{"formula": "Hf2VTiN4", "sg": "Pmm2", "xc": "r2SCAN meta-GGA", "volume [A^3/atom]": 10.7}
{"formula": "TaZr2TiN4", "sg": "Pmm2", "xc": "PET-OMat-S (machine-learned potential)", "volume [A^3/atom]": 11.2}
{"formula": "AlCo2Ni", "sg": "P4/mmm", "xc": "r²SCAN-L", "volume [A^3/atom]": 11.3}
{"formula": "Be2SnSiAs4", "sg": "I-4", "case": "+1.6% (110) biaxial strain", "xc": "vdW-DF-cx", "volume [A^3/atom]": 21.2}
{"formula": "Li4RaSb2", "sg": "R-3m", "case": "+1% (0001) biaxial strain", "xc": "r2SCAN meta-GGA", "volume [A^3/atom]": 26.3}
{"formula": "KGeO6I", "sg": "P312", "case": "+2.4% uniaxial strain along [1-100]", "xc": "optB86b-vdW", "volume [A^3/atom]": 15.0}
{"formula": "In3B4P6As", "sg": "R3m", "xc": "r2SCAN meta-GGA", "volume [A^3/atom]": 17.5}
{"formula": "Sr2AgAu4Sb3", "sg": "P-4m2", "xc": "r²SCAN+SOC", "volume [A^3/atom]": 24.7}
{"formula": "Nb3Al5", "sg": "Cmmm", "xc": "r2SCAN meta-GGA", "volume [A^3/atom]": 16.3}
{"formula": "ScGaAlN3", "sg": "I4mm", "case": "+4.5% biaxial strain in the (110) plane", "xc": "DFT (PBEsol)", "volume [A^3/atom]": 10.3}
{"formula": "PtAl4Si", "sg": "R-3m", "xc": "r2SCAN meta-GGA", "volume [A^3/atom]": 17.5}
{"formula": "Zr2InN", "sg": "R-3m", "xc": "MS0", "volume [A^3/atom]": 17.4}
{"formula": "AgCuIn2Te4", "sg": "I-42m", "xc": "r2SCAN meta-GGA", "volume [A^3/atom]": 32.1}
{"formula": "RuPb2", "sg": "I4/mcm", "case": "at p = 3 GPa", "xc": "PET-MAD-S 1.6 (machine-learned potential)", "volume [A^3/atom]": 21.4}
{"formula": "CsNa2Bi", "sg": "Pmmn", "case": "at 1.5 GPa", "xc": "OFR2", "volume [A^3/atom]": 30.9}
{"formula": "beta-BeO", "case": "+1% strain applied along the [001] axis", "xc": "DFT (PBEsol)", "volume [A^3/atom]": 7.1, "lab value": "unstrained BeO (P42/mnm): volume = 6.97 Å³/atom (diffraction)"}
{"formula": "GaB2As3", "sg": "P3m1", "xc": "r2SCAN meta-GGA", "volume [A^3/atom]": 16.5}
{"formula": "SrCa3S4", "sg": "P4/mmm", "case": "+1.5% strain applied along the [110] axis", "xc": "PET-OMat-S (machine-learned potential)", "volume [A^3/atom]": 24.8}
{"formula": "BaPdAlSi2", "sg": "I4mm", "xc": "HSE06 hybrid DFT", "volume [A^3/atom]": 20.6}
{"formula": "CuH4WNS4", "sg": "I-4", "xc": "rVV10", "volume [A^3/atom]": 16.0}
{"formula": "BiTeF", "sg": "P3m1", "xc": "r²SCAN+D3(BJ)", "volume [A^3/atom]": 24.8}
{"formula": "GaCl2I", "sg": "P-1", "case": "at p = 2 GPa", "xc": "rVV10", "volume [A^3/atom]": 27.9}
{"formula": "Hf2N2S", "sg": "P-3m1", "xc": "DFT (PBEsol)", "volume [A^3/atom]": 13.9}
{"formula": "IrO2", "sg": "P42/mnm", "case": "-1% uniaxial strain along [110]", "xc": "r2SCAN meta-GGA", "volume [A^3/atom]": 10.5, "lab value": "unstrained IrO2 (P42/mnm): volume = 10.68 Å³/atom (diffraction)"}
{"formula": "SrPbCdO2ICl", "sg": "Cm", "xc": "HISS+SOC", "volume [A^3/atom]": 24.5}
{"formula": "Ba2SrRuO6", "sg": "I4/m", "case": "-0.5% (001) biaxial strain", "xc": "PET-OMat-S (machine-learned potential)", "remark": "not the ground state", "volume [A^3/atom]": 15.9}
{"formula": "SrCaBr2", "sg": "R-3m", "case": "+3% strain applied along the [1-100] axis", "xc": "r2SCAN meta-GGA", "volume [A^3/atom]": 41.0}
{"formula": "LT-TiPtGe", "xc": "DFT-LDA", "volume [A^3/atom]": 16.9}
{"formula": "CdZnSi2SbP3", "sg": "P1", "case": "at 4 GPa", "xc": "MACE-MPA-0 (machine-learned potential)", "volume [A^3/atom]": 21.6}
{"formula": "orthorhombic CrB", "xc": "r2SCAN meta-GGA", "volume [A^3/atom]": 8.2, "lab value": "volume = 8.55 Å³/atom (diffraction)"}
{"formula": "PbZnTe2", "sg": "P-4m2", "xc": "r2SCAN meta-GGA", "volume [A^3/atom]": 36.7}
{"formula": "GaBP2", "sg": "P-4m2", "case": "-1% strain applied along the [001] axis", "xc": "r2SCAN meta-GGA", "volume [A^3/atom]": 15.6}